Computed values

Ni [Fm-3m]; DFT-PBE; V/N: 11 Å³ per atom [experimental value: volume 10.94 Å³/atom (diffraction)]
ordered Ge0.4Sn0.6O2 [Cmmm]; MACE-MPA-0 (machine-learned potential) (remark: without LO-TO splitting); highest optical phonon frequency at Γ: 733 cm-1